Task: estimate the PBEsol+SOC result for TaRu3 (Pm-3m).
Answer: volume 14.3 Å³/atom

Q: What does r²SCAN+D4 give for C4 S6 (P2₁/c) (3 GPa)?
A: The volume is 16.3 Å³/atom.

Task: estimate the PET-OMat-S (machine-learned potential) result for Au1 Cd2 Co2 Rh1 Ta2 (P4̄m2) ((110) biaxial strain, ε = +2%).
Answer: volume 16.3 Å³/atom

Task: estimate the optB86b-vdW result for Cr1 Cu1 Ta2 (P4/mmm).
Answer: volume 14.8 Å³/atom

Task: estimate the PET-MAD-S 1.6 (machine-learned potential) result for O1 Ra1 (F4̄3m).
Answer: volume 28.6 Å³/atom

Task: estimate the HSE06 hybrid DFT result for B1 Ga1 N2 (P4̄m2) (uniaxial strain ε = +1% along [110]).
Answer: volume 8.4 Å³/atom

As measured, Ru1 Ta1 (P4/mmm) has a volume of 15.96 Å³/atom (diffraction).
Task: estimate the OFR2 result for Ru1 Ta1 (Cmcm).
Answer: volume 15.9 Å³/atom

Q: What does BEEF-vdW give for Cu1 Ga2 In1 La1 (Imm2)?
A: The volume is 21.5 Å³/atom.

Task: estimate the r2SCAN meta-GGA result for Pd1 Ta3 (Cmmm) (8 GPa).
Answer: volume 16.5 Å³/atom

Q: What does HISS give for Ag2 Cu1 Sn2 (I4/mmm)?
A: The volume is 20.3 Å³/atom.

Q: What does r2SCAN meta-GGA give for Bi1 O6 Pb2 Sc1 (Fm3̄m)?
A: The volume is 14.2 Å³/atom.

Q: What does OFR2 give for C1 Sc2 (P3̄m1) ((0001) biaxial strain, ε = -2.25%)?
A: The volume is 17.0 Å³/atom.